First-principles data

CmSi2 in I41/amd was studied in DFT-HSE06 (remark: doubtful: it relaxed to a cell whose proportions differ from the given one's by over 8%), where its total magnetic moment per atom equals 2.31 μB per atom. Within DFT-r2SCAN, Mn2NbS4 in C2/m (on the lattice of Mn2VS4) is found to have a total magnetic moment per atom of 1.29 μB per atom. Within DFT-r2SCAN, SrRuCoO6 in P-31m is found to have a total magnetic moment per atom of 0.48 μB per atom. Within HISS, AuMn2Ni2 in P4/mbm (cell parameters taken from Ti2Ni2Au) is found to have a total magnetic moment per atom of 1.99 μB per atom. Within PBEsol+SOC, Am in I4/mmm is found to have a total magnetic moment per atom of 0.00 μB per atom. Within DFT-r2SCAN, LaMn7O12 in Im-3 is found to have a total magnetic moment per atom of 1.40 μB per atom. In the lab, LaMn7O12 (C2/m) shows a net moment of 0.2 μB/atom (a remanent moment, at a low temperature, by magnetisation measurements, on a polycrystal). Within DFT-r2SCAN, MnAl in Pm-3m (spins parallel) is found to have a total magnetic moment per atom of 1.60 μB per atom. S3SeSn2Te2V in Cm (cell parameters taken from TaSn2S3Te2Se) was studied in rev-vdW-DF2, where its total magnetic moment per atom equals 0.08 μB per atom.